Simulation summary

HSE06@PBE predicts that Ba2ZrPbO6 in P4/mmm (+1% biaxial strain in the (110) plane, other dimensions held) (remark: doubtful: the step to a band edge, which was taken from another method's bands, may not hold here) has a calculated band gap of 2.49 eV.
DFT-PBE predicts that CdZn3O4 in P-4m2 has a volume of 13.4 Å³ per atom.
DFT-PBEsol gives HgBa2CdO4 in P4/mmm a volume of 20.2 Å³ per atom.
PBE+D3(BJ) predicts that GaAgS2 in P3m1 has a volume of 22.4 Å³ per atom. When GaAgS2 (I-42d) is measured, the volume is 21.15 Å³/atom (diffraction).
vdW-DF-cx gives InGaO3 in Cm a volume of 12.2 Å³ per atom. In experiments on InGaO3 (P63/mmc), the volume is 11.42 Å³/atom (diffraction).
revTPSS gives AlNi6Co in P4/mmm (remark: doubtful: it includes the strain energy of another functional's geometry) a formation energy of -0.21 eV per atom.
PBE+U gives SrEu4Se5 in C2/m a volume of 30.6 Å³ per atom.
DFT-PBEsol gives 9R-BaGeO3 a volume of 13.0 Å³ per atom.
PET-MAD-S 1.6 (machine-learned potential) predicts that Cd7S2Se5 in Immm (remark: without LO-TO splitting) has a highest zone-center phonon frequency of 232 cm⁻¹.
DFT (LDA) gives Al7N2P3As2 in Cm a volume of 17.0 Å³ per atom.
DFT-PBEsol gives B7N4P3 in R3m (-0.75% biaxial strain in the (0001) plane) a density of states within about 0.4 eV of the Fermi level of 0.054 states/eV per atom, an energy relative to the unstrained cell of 1.506 meV/atom and a mean in-plane stress, positive in tension of -3.768 GPa.
DFT-PBEsol gives Mo3W2Nb in C2/m (-1.6% biaxial strain in the (001) plane) a calculated band gap of 0.00 eV.